Calculated properties

MEAM (force field) gives Co4Fe9Mn3 (Pmmm) (under uniaxial strain of +0.75% in the [001] direction) a volume of 11.7 Å³ per atom.
GFN1-xTB (tight binding) gives ordered Sn0.5Si0.125Ge0.375 (P3m1) ((0001) biaxial strain, ε = +3%) a volume of 29.1 Å³ per atom.
GGA-PBEsol gives AlVSe4 (I-4) (+2.4% biaxial strain in the (001) plane) a strain normal to the (001) plane of -1.854 %.
rev-vdW-DF2 gives PbS3Ti (R3m) (under uniaxial strain of +1% in the [11-20] direction) an energy relative to the unstrained cell of 0.533 meV/atom and a uniaxial stress, positive in tension of 0.841 GPa.
BLYP predicts that GeN2OSi (Cc) has a hole mass (harmonic mean over directions) of 2.250 m_e.
SevenNet-0 (machine-learned potential) gives Co6FeMn (P4/mmm) ((110) biaxial strain, ε = +1.6%) a volume of 11.2 Å³ per atom.
GGA-PBEsol predicts that Heusler InMgNi2 has a volume of 14.2 Å³ per atom.
PET-OMat-S+D3(BJ) (machine-learned potential) gives BiSbTe3 (Cm) (Cm-ordered, unlike-pair fraction 48%) an energy of formation of -0.17 eV per atom.
GGA-PBE predicts that CMoTi (P3m1) (+2.4% biaxial (10-10) strain at constant perpendicular cell length) has a density of states within about 0.2 eV of the Fermi level of 0.630 states/eV per atom, a mean Fermi velocity of 1.827 10⁵ m/s, an energy relative to the unstrained cell of 19.91 meV/atom and a mean in-plane stress, positive in tension of 10.71 GPa.
GGA-PBEsol gives Co2FeMnNi4 (Pmm2) (under uniaxial strain of +1.2% in the [001] direction) a lattice constant a of 3.479 Å, a lattice constant b of 3.487 Å, a lattice constant c of 7.064 Å, a density of 8.980 g/cm³, a mean distance to the nearest neighbour of 2.455 Å and a shortest distance from Fe to its first shell of neighbours of 2.438 Å.
GGA-PBE gives MoFe2Al (Fm-3m) (on the lattice of CrFe2Al) a net moment of 0.17 μB per atom.
rSCAN gives Al8N5P3 (P3m1) (remark: doubtful: it includes the strain energy of another functional's geometry) an energy of formation of -1.03 eV per atom.
LDA gives AlGa2N3 (Imm2) a hole mass (harmonic mean over directions) of 0.479 m_e.
PBE+D3(BJ) predicts that 4H-Ag (initial space group P63/mmc) (remark: doubtful) has a mean Fermi velocity of 13.70 10⁵ m/s.
GGA-PBE predicts that AlInNSb (R3m) (ε = -2.25% along [1-100], all other strain components zero) has a density of states within about 0.2 eV of the Fermi level of 0.243 states/eV per atom and a uniaxial stress, positive in tension of -1.914 GPa.
r²SCAN predicts that CuF6NiV (P42nm) has a largest spin moment on one atom of 2.170 μB.
GLLB-SC predicts that AlGa5P6 (C222) (remark: doubtful) has a mean electron mass of 0.32 electron masses.
rev-vdW-DF2 predicts that MoNbRu6 (P4/mmm) ((001) biaxial strain, ε = +1%) has a density of states within about 0.2 eV of the Fermi level of 1.069 states/eV per atom, an energy relative to the unstrained cell of 3.642 meV/atom and a mean in-plane stress, positive in tension of 3.960 GPa.
r²SCAN predicts that O3TiZn (Pna21) has a volume of 10.0 Å³ per atom.
GLLB-SC predicts that HfO8Sn3 (Pmmm) ([100]–[001] shear strain: +2.25%) has a computed band gap of 3.46 eV.
RPBE predicts that NaNbO3 (R3m) (+2.4% biaxial (0001) strain at constant perpendicular cell length) has a computed smallest direct gap of 3.549 eV. Measurements on unstrained NaNbO3 (Pbcm) find a smallest direct gap of 4.45 eV (295 K, spectroscopic ellipsometry).
LDA predicts that NiSi2Zr (Pmn21) ((010) biaxial strain, ε = -1.5%) has a density of states within about 0.2 eV of the Fermi level of 0.284 states/eV per atom.
PET-OMat-S (machine-learned potential) predicts that B5GaN5P (P3m1) ((0001) biaxial strain, ε = -2.4%) has a volume of 7.4 Å³ per atom.
r²SCAN gives hexagonal MoP (under uniaxial strain of +0.8% in the [11-20] direction) a density of states within about 0.2 eV of the Fermi level of 0.386 states/eV per atom and a mean Fermi velocity of 6.263 10⁵ m/s.